Calculated properties

Cs4BeAs2 (space group R-3m) by r2SCAN -> lowest zone-center optical phonon frequency (negative if imaginary) 31.82 cm-1, mean clamped-ion dielectric constant 4.564, zero-frequency electronic refractive index (directional average) 2.136
Al8 Au1 Pt3 (space group Pm-3m) by MACE-MPA-0 (machine-learned potential) -> heat of formation -0.79 eV atom⁻¹
Ba3 Ge1 O1 (space group Imma) by r²SCAN+rVV10 -> heat of formation -1.56 eV atom⁻¹
Mg2HgZnS4 (space group R3m) by PBEsol -> C13 43.29 GPa, C33 103.3 GPa, C44 15.90 GPa, Poisson's ratio (Hill) 0.360, longitudinal wave velocity of the polycrystalline aggregate 4.607 km/s, polycrystalline transverse sound velocity 2.152 km/s
As2O3 (space group P31c), at 2.5 GPa by HSE06 -> calculated min. direct gap 3.932 eV; vs observed: As2O3 (monoclinic, P21/c) at ambient pressure: band gap 4.0 eV
Hf4 N3 (space group I4/mmm) by HSE06 -> N(E) within ~0.2 eV of E_F 0.331 states/eV per atom
ordered MgS0.2Te0.8 (space group R3m) by PBEsol -> heat of formation -0.91 eV atom⁻¹
scheelite-type CaWO4 by LDA -> calculated energy band gap 4.17 eV
YAP (YAlO3), biaxial ε_∥ = -1.6%, (001) plane by PET-MAD-S 1.6 (machine-learned potential) -> atomic volume 10.0 A^3/atom; vs observed: unstrained YAlO3 (P63/mmc): volume 12.34 Å³/atom (diffraction)
C1 Cd1 N2 (space group R-3m), [0001], [11-20] shear strain component = +3% by r2SCAN -> E_strain 0.437 meV per atom, τ_shear 0.312 GPa
Cd1 Cu2 Pb1 Se2 Te2 (space group Fmm2), under 2 GPa pressure by r2SCAN (remark: without LO-TO splitting) -> highest optical phonon frequency at Γ 190 cm-1
Ca2 Mg1 S3 (space group P-3m1) by PET-OMAD-S (machine-learned potential) -> Hill-averaged shear modulus G_H 40.75 GPa, Hill-averaged Young's modulus 100.8 GPa, C11 114.6 GPa, C12 36.82 GPa, C13 39.69 GPa, C33 113.8 GPa
Mo1 Nb1 Si6 Ta1 (space group P2) by PBEsol -> N(E) within ~0.2 eV of E_F 0.326 states/eV per atom, Hill-averaged shear modulus G_H 153.1 GPa, Hill-averaged Young's modulus 366.1 GPa, Poisson's ratio (Hill) 0.195, longitudinal wave velocity of the polycrystalline aggregate 7.543 km/s, polycrystalline transverse sound velocity 4.641 km/s
O2 Se1 Yb2 (space group P-3m1) by PBEsol (remark: doubtful) -> heat of formation -2.63 eV atom⁻¹
In1 Sb1 Sn1 (space group P6_3mc) by r2SCAN -> lattice parameter along the a axis 4.311 Å, lattice parameter c 11.18 Å, density ρ 6.560 g/cm3, average nearest-neighbor distance ⟨d_NN⟩ 3.044 Å, shortest center-to-vertex distance in the In coordination polyhedron 3.129 Å, largest In–ligand distance in the first coordination shell 3.202 Å
ordered Zr0.5Ti1.5CS (space group P3m1) by optB88-vdW -> atomic volume 13.3 A^3/atom
Sc2 Zn1 Zr1 (space group P4/mmm) by PBEsol -> heat of formation -0.20 eV atom⁻¹
F5 W1 (space group C2/c), biaxial ε_∥ = +2.4%, (001) plane by optB88-vdW (remark: without LO-TO splitting) -> highest optical phonon frequency at Γ 703 cm-1; vs observed: unstrained F5 W1 (C2/m): highest zone-centre phonon 751 cm⁻¹ (powder, 295 K, ATR infrared spectroscopy)
LaInAlGe2 (space group P3m1) by r2SCAN -> ρ_ph(300 K) in the ab plane 28.37 μΩ·cm, ρ_ph(300 K) along c 267.3 μΩ·cm, electron-phonon coupling constant λ 0.479, electronic MFP λ_e (T = 300 K) 5.372 nm
F2 O6 P2 Ti1 (space group P-3m1) by SevenNet-l3i5+D3(BJ) (machine-learned potential) -> atomic volume 13.0 A^3/atom
Sb2 Se5 Sn1 (space group P1), biaxial ε_∥ = -0.8%, (001) plane by SevenNet-l3i5+D3(BJ) (machine-learned potential) -> lowest zone-center optical phonon frequency (negative if imaginary) 20.61 cm-1
BaSrPt2As2 (space group P-3m1) by MACE-MPA-0 (machine-learned potential) (remark: without LO-TO splitting) -> highest optical phonon frequency at Γ 162 cm-1
C1 Si6 Sn3 (space group Cm) by PET-OMAD-S (machine-learned potential) (remark: doubtful: the cell and its end members may not have kept one structure) -> ΔE_mix vs. Cm Sn2Si3 and Cm C2Si3 31.89 meV per atom
ordered Mg0.5Zn0.5O (space group R3m), [11-20] axis strained uniaxially by -3% by r2SCAN -> average lateral strain 0.978 %